gallium triiodide [Cmcm] by HSE → calculated min. direct gap 3.40 eV
La₂WN₂ (lanthanum tungsten nitride) [P4/nmm] by r²SCAN → bulk elastic modulus 143 GPa
rock-salt niobium monocarbide, compare: mixture by DFT-LDA → DFT-LDA atomic volume 10.84 Å³/atom, E_f (LDA) -0.628 eV/atom; vs measured: volume 11.16 Å³/atom (diffraction), formation enthalpy -139.8 kJ/mol (NaCl type)
LiWBr₅ (lithium tungsten bromide) [C2/m] by r2SCAN+rVV10 → density 5.41 g cm⁻³, decomposition energy ΔE_d (compound minus competing phases) 38 meV atom⁻¹, cohesive energy (E_coh) 3.34 eV/atom
GeH₃I [Cmc2₁] by rev-vdW-DF2 → average volume per atom 19.9 Å³/atom
Be₂CO₄ [I-42d] by GGA-PBE → magnetic moment 0.00 μ_B/atom
LiAl(CO₃)₂ [R-3] by HSE06, of the electrons alone, at long wavelengths → refractive index n 1.633, birefringence 0.195
Mg-Ga compound MgGa₂ [P6₃/mmc] by GGA-PBE → modulus of rigidity (G) 8.8 GPa, elastic modulus 25 GPa
HfZrN₂ (hafnium zirconium nitride) [P6₃/mmc], no spin by r²SCAN → average volume per atom 11.9 Å³/atom
cesium hexafluoromanganate(IV) [Fm-3m] by r2SCAN+U+rVV10 → average volume per atom 19.1 Å³/atom
Li₃AgS₂ (lithium silver sulfide) [I-42d] by r2SCANh → average volume per atom 16.5 Å³/atom
MgAl2Se4 [Fd-3m] by r²SCAN → average volume per atom 22.2 Å³/atom